Computed values

According to EAM (force field), B2 TiAu (Pm-3m) has an average volume per atom of 18 Å³ per atom. Measurements on TiAu (Pm-3m) find a volume of 17.23 Å³/atom (diffraction).

According to OFR2, ZrMg2Ga (I4/mmm, #139) has an average volume per atom of 20 Å³ per atom.

According to r²SCAN, Ag3Rh3Ir6Al4 (Cm, #8) (under 6 GPa) has an average volume per atom of 14 Å³ per atom.

According to DFT-LDA, W3Co2Al3 (P-62m, #189) has an average volume per atom of 14 Å³ per atom.

At the HSE level, Ni6Pd2Sn3Sb (Pmm2, #25) (uniaxial strain ∥ [001]: +0.5%) shows an average volume per atom of 16 Å³ per atom.

At the PBEsol+D3 level, BaSr2CaS4 (Cmmm) (-2% biaxial strain in the (001) plane) shows an average volume per atom of 26 Å³ per atom.

According to DFT-LDA, CoPt4 (I4/mmm, #139) has an average volume per atom of 14 Å³ per atom.

According to DFT-LDA, BaSrCdP2 (Cmc21) has an average volume per atom of 27 Å³ per atom.

According to SevenNet-l3i5 (machine-learned potential), Hf2Ir2CoNiAl2 (P-4m2) (-1% uniaxial strain along [100]) has an average volume per atom of 15 Å³ per atom.

According to PET-OMAD-S (machine-learned potential), SrCu (I4/mmm, #139) has an average volume per atom of 32 Å³ per atom.

At the r2SCAN+D3(BJ) level, SO3 (sulfur(VI) oxide) (P21/c, #14) shows an average volume per atom of 13 Å³ per atom. When it is measured, the volume is 13.78 Å³/atom (diffraction).

According to GGA-PBEsol, ordered Cd0.5Zn0.5Te (Pna21, #33) has an average volume per atom of 31 Å³ per atom.

According to r²SCAN, TiCrAlC (P-3m1, #164) has an average volume per atom of 12 Å³ per atom.

According to r2SCAN+rVV10, Ti5Ni4Pt (P4/mmm) has an average volume per atom of 14 Å³ per atom.

According to HSE06+D3(BJ), C2H5N7O4 (P21/c, #14) (under 1 GPa) (remark: doubtful: the cell isn't fully relaxed) has an average volume per atom of 9 Å³ per atom. As measured, C2H5N7O4 (P21/c) at ambient pressure has a volume of 9.37 Å³/atom (153 K, diffraction).

According to GGA-PBEsol, ScTiFe2C (P4/mmm, #123) (remark: doubtful) has an average volume per atom of 12 Å³ per atom.

At the SevenNet-l3i5 (machine-learned potential) level, Fe9CoPt2 (C2/m) (+4.5% biaxial strain in the (001) plane) shows an average volume per atom of 13 Å³ per atom.

At the rVV10 level, TaPtS4 (P2/m, #10) (under 1 GPa) shows an average volume per atom of 20 Å³ per atom.

According to r2SCAN+D3(BJ), C6Al2Cl10N2S4 (P-1, #2) (under 0.5 GPa) has an average volume per atom of 21 Å³ per atom. In the lab, C6Al2Cl10N2S4 (P-1) at ambient pressure shows a volume of 22.63 Å³/atom (293 K, diffraction).

According to r²SCAN, BaAgAlF6 (P312, #149) has an average volume per atom of 16 Å³ per atom.

According to GGA-PBEsol, Pb7S5Se2 (C2/m, #12) (+3% equibiaxial strain in (001)) has an average volume per atom of 27 Å³ per atom.

At the GGA-PBEsol level, Sc5SiSeS3 (Cm, #8) (-3.6% equibiaxial strain in (010)) shows an average volume per atom of 17 Å³ per atom.

At the r²SCAN level, IrPdGe (P4/nmm, #129) (+2% equibiaxial strain in (100)) shows an average volume per atom of 16 Å³ per atom.

According to r²SCAN, Sr2Ir2GeSi (P4mm) has an average volume per atom of 25 Å³ per atom.